Calculations on HfNi2Zn (space group No. 123) with DFT-LDA yield a C13 of 166.5 GPa, a C33 of 274.5 GPa, a C44 of 67.49 GPa, a polycrystalline Poisson's ratio ν (Hill average) of 0.362, a polycrystalline P-wave velocity of 4.830 km s⁻¹ and a polycrystalline transverse sound velocity of 2.246 km s⁻¹. With HSE12s, we obtain for RuAl2 (space group No. 225) a mean atomic volume of 16.1 A^3/atom. Calculations on Y4SnSbS2 (space group No. 10) (-2.4% biaxial strain in (010), no Poisson relaxation) with r²SCAN yield a calculated E_g of 0.00 eV. Calculations on ordered In0.4Al0.6P (space group No. 160) with r²SCAN yield a density of 3.441 g/cm^3, an average nearest-neighbor distance of 2.398 Å, a lattice constant a of 3.987 Å, a unit-cell parameter c of 48.95 Å and a mean distance between the indium site and the 4 closest atoms of 2.511 Å. With r2SCANh, we obtain for Ga4P2AsSb (space group P3m1) a calculated minimum direct energy gap of 0.418 eV. With DD-RSH-CAM, we obtain for HfO2 (hafnium oxide) (space group No. 60) (uniaxial [001] strain of -1.5%) a calculated E_g of 7.56 eV. Measurements on unstrained HfO2 (phase not stated) find a band gap of 6.0 eV. With MACE-MPA-0 (machine-learned potential), we obtain for ThCr2Si2-type NpCo2Si2 (remark: not the ground state) a Hill shear modulus of 57.75 GPa, a VRH-averaged elastic modulus E of 147.9 GPa, a C11 of 163.0 GPa, a C12 of 87.72 GPa, a C13 of 83.74 GPa and a C33 of 176.1 GPa. Calculations on MnPd (space group No. 123) (under biaxial strain of +3% in the (001) plane) with SevenNet-0 (machine-learned potential) (remark: not the ground state; doubtful: it relaxed to a cell whose proportions differ from the given one's by over 8%) yield a mean atomic volume of 15.3 A^3/atom. Measurements on unstrained MnPd (P4/mmm) find a volume of 14.84 Å³/atom (diffraction). Calculations on Y4Sb3Bi (space group No. 65) with r²SCAN yield a density of 6.359 g/cm^3 and an average nearest-neighbor distance of 3.109 Å. With MS-PBEl, we obtain for Ta4Pt5Pd (space group P4/mmm) a N(E) within ~0.2 eV of E_F of 0.606 states/eV per atom. With LAK, we obtain for Pt2Si3 (space group P63/mmc) (+2% biaxial strain in the (10-10) plane) a N(E) within ~0.2 eV of E_F of 0.258 states/eV per atom. Calculations on Li5SbO5 (space group No. 12) with GGA-PBEsol yield a conduction-band effective mass of 0.54 m0.